We ran SevenNet-l3i5 (machine-learned potential) on defect chalcopyrite CdGa2Se4 (I-4) (-1.5% biaxial strain in the (001) plane) and found that its mean atomic volume is 26.8 Å³/atom. When unstrained CdGa2Se4 (I-4) is measured, the volume is 25.28 Å³/atom (diffraction).

We ran PBE on GaFeO₃ (R32, rhombohedral) (biaxial ε∥ = -1.2%, (112̄0) plane) (remark: not the ground state) and found that its mean atomic volume is 10.2 Å³/atom.